First-principles data

When WMo3Se2Te6 (#6) is calculated with rev-vdW-DF2, the formation energy is -0.3 eV/atom.

We ran HSE06@PBE on a (110) slab of zinc-blende gallium nitride (#216) (11.1 Å film) and found that its calculated smallest direct gap is 2.836 eV. When bulk GaN (zinc-blende, F-43m) is measured, the band gap is 3.27 eV (approximate value).

We ran HSE06 on a (11-20) slab of ordered Ge0.75Si0.25 (#156) (7.9 Å film, hydrogen-capped) and found that its electron affinity is 3.0 eV.

We ran PBE on a neutral Te vacancy (site 2 of 3) in Cd5Se2Te3 (Cm) (30-atom cell) and found that its calculated widest gap near the Fermi level is 0.912 eV and its calculated gap between filled and empty levels is 0.912 eV. In experiments on undoped CdSe0.4Te0.6 (alloy), the band gap is 1.32 eV (minimum of gap versus composition).

When iron carbide (#167) is calculated with PBE (remark: doubtful: it includes the strain energy of another functional's geometry), the formation energy is 0.1 eV/atom. In the lab, Fe3C (Pnma) shows a formation enthalpy of 5 kcal/mol, or 0.0542 eV/atom (298 K).

When CaNiPI (R3m) is calculated with LDA, the net magnetic moment is 0.0 μB/atom.

We ran PBE on a (11-20) slab of TiTaC2 (#166) (9.3 Å film) (remark: doubtful: it includes the strain energy of another functional's geometry) and found that its surface energy is 3.7 J/m2.

When a (11-20) slab of Ba2Ag2CS (#187) (6.4 Å film) is calculated with PET-OMAD-S (machine-learned potential), the surface energy is 0.5 J/m2.

We ran PET-OMat-S (machine-learned potential) on CdHg2Zn2Te5 (#8) and found that its shear modulus (Hill average) is 16.25 GPa, its Young's modulus (Hill average) is 42.46 GPa, its Poisson's ratio (Hill average) is 0.306, its longitudinal speed of sound in a polycrystal is 3.032 km/s, its transverse speed of sound in a polycrystal is 1.603 km/s and its elastic Debye temperature is 165.2 K.

We ran PBE on the neutral Se vacancy in PbSnSSe (#160) (28-atom cell, from the pure elements) and found that its formation energy is 2.2 eV.

When a (001) slab of lithium scandate (#92) (8.2 Å film) is calculated with r²SCAN, the ionization energy is 5.2 eV.

We ran PBEsol on O at the N position in Li2MnN2 (#164) (1 in 18) and found that its net spin moment of the cell is 26 μB and its largest spin moment on one atom is 2.410 μB.

When a (010) slab of ZrSi3O8 (#65) (9.5 Å film) is calculated with PBEsol, the ionization energy is 6.7 eV.

We ran PBEsol on a neutral Th-on-Al antisite in ThAl3 (P63/mmc) (24-atom cell, Th-rich) and found that its formation energy is 1.5 eV.

We ran LDA on a two-dimensional structure of cobalt iodide (#164) (4 layers) and found that its density of states within about 0.2 eV of the Fermi level is 0.891 states/eV per atom, its spin polarisation near the Fermi level is 88.30 % and its largest spin moment on one atom is 0.844 μB.

When the (100) surface of SiO2 (P21) (4.4 Å film) is calculated with HSE06@PBE, the calculated band gap is 7.4 eV. Experimentally, bulk SiO2 (phase not stated) has a band gap of 9.0 eV (indirect).

When the (110) surface of zinc-blende BP (F-43m) (6.4 Å film) is calculated with WC (remark: doubtful: it includes the strain energy of another functional's geometry), the surface energy is 2.1 J/m2.

When Ni at the Rh position in Li4RhH4 (#87) (1 in 4) is calculated with PET-OMat-S (machine-learned potential), the substitution energy is 1.1 eV.

We ran r2SCAN+D3(BJ) on a sheet of Ga2TeSe (P63mc) (2 layers) (remark: doubtful) and found that its electron affinity is 3.7 eV.

We ran HSE06@PBE on Pb3SSe2 (#71) and found that its calculated smallest direct gap is 0.771 eV.

We ran rev-vdW-DF2 on a two-dimensional structure of 2H-WSSe (3 layers) and found that its calculated band gap is 0.3 eV. Experimentally, WSSe (P3m1) has an optical gap of 1.89 eV (film, 1 layer, 4 K, reflectance contrast and photoluminescence).

We ran PET-OMat-S (machine-learned potential) on PdNiGeSi (#31) (remark: without LO-TO splitting) and found that its highest zone-center phonon frequency is 327 cm-1.

When the neutral Ga vacancy in a sheet of InGaSSe (36-atom cell, from the pure elements) is calculated with SevenNet-l3i5+D3(BJ) (machine-learned potential), the formation energy is 1.6 eV.

We ran LDA on the neutral In vacancy (site 1 of 3) in In6AsSb5 (#115) (24-atom cell, from the pure elements) (remark: doubtful: it includes the strain energy of another functional's geometry) and found that its formation energy is 3.3 eV.

When neutral antisite Ge on the Ti sublattice (site 2 of 2) in ZrTi2GeO8 (#6) (24-atom cell) is calculated with r²SCAN, the mean outward shift of the defect site's first shell of neighbours is -0.061 Å and the largest shift of a host atom is 0.170 Å.

When BiInSe3 (#160) is calculated with PET-OMAD-S+D3(BJ) (machine-learned potential), the formation energy is -0.4 eV/atom.

When the neutral Si vacancy (next to 3 Si and 1 Sn) in Si3Ge2Sn (#156) (24-atom cell) is calculated with r²SCAN, the density of states within about 0.4 eV of the Fermi level is 0.253 states/eV per atom.

When a (100) slab of theta-aluminum oxide (11.5 Å film) is calculated with PBEsol, the surface energy is 0.7 J/m2. In experiments on Al2O3 (phase not stated), the mean surface energy is 0.9 J/m².

We ran PBE+D3(BJ) on P at the S position (site 3 of 4) in NbMo3S8 (#25) (3.12% P) (remark: doubtful) and found that its density of states within about 0.4 eV of the Fermi level is 0.290 states/eV per atom.

When a neutral W vacancy (site 2 of 3) in W3MoS8 (Pmm2) (24-atom cell, from the pure elements) is calculated with r2SCAN+D3(BJ), the formation energy is 6.6 eV.

We ran PBE on a (11-20) slab of NaBeAs (#194) (7.6 Å film) and found that its electron affinity is 2.8 eV.

We ran PET-OMAD-S (machine-learned potential) on ordered Al0.75In0.25N (#47) and found that its volume is 9 Å³/atom.